Hf4CoPd (P4/mcc) | DFT (r2SCAN) | volume: 18.6 Å³/atom
C3H8MnN2O6 (#33) | r2SCAN+U+rVV10 | volume: 9.9 Å³/atom; vs experimental value: volume = 10.32 Å³/atom (290 K, diffraction)
Y2NI3 (#12) | r2SCAN+rVV10 | volume: 30.7 Å³/atom
manganese indium osmium oxide MnIn2OsO8 (#65) | r2SCAN+U | volume: 11.9 Å³/atom
intermetallic FePd2Ag (#123) | DFT (r2SCAN) | volume: 15.1 Å³/atom
intermetallic Sr6MgZn2 (#71) | DFT (r2SCAN) | volume: 40.5 Å³/atom
intermetallic YNiZn4 (#51) | DFT (r2SCAN) | volume: 16.2 Å³/atom
In4Bi (C2/m) | r2SCAN+rVV10 | volume: 27.6 Å³/atom